First-principles data

Formula; Space group; Method; Result; measured
maricite sodium iron(II) phosphate; -; r²SCAN; average volume per atom 11.0 Å3/atom; volume 11.43 Å³/atom (296 K, diffraction)
La3Ni2Pd2Zn4; Immm; r²SCAN; formation energy -0.53 eV per atom; -
ordered LiBr0.5Cl0.5; P-4m2; PBE; magnetic moment 0.00 Bohr magnetons per atom; -
ThCr2Si2-type BaNi2As2; -; PBE; formation energy -0.67 eV per atom; -
Cs2MnVF6; Pmma; r2SCAN+U; "density ρ 4.30 g/cc; signed distance to the hull of all other phases (positive above) 45 meV atom⁻¹"; -
HfAuGa; P-6m2; PBE; magnetic moment 0.00 Bohr magnetons per atom; -
ordered Cs0.75Rb0.25Pb; Cmcm; r²SCAN; magnetic moment 0.00 Bohr magnetons per atom; -
Li2Co3O5; P-1; r2SCAN+U; average volume per atom 8.3 Å3/atom; -
Cs2TiTe3; C2/m; PBE; formation energy -0.96 eV per atom; -
HfMnP; Pnma; r²SCAN; formation energy -1.04 eV per atom; -
SrPb2TeO6; Fm-3m; r2SCANh; magnetic moment 0.00 Bohr magnetons per atom; -
Ag2Se; I4132; PBE; magnetic moment 0.00 Bohr magnetons per atom; -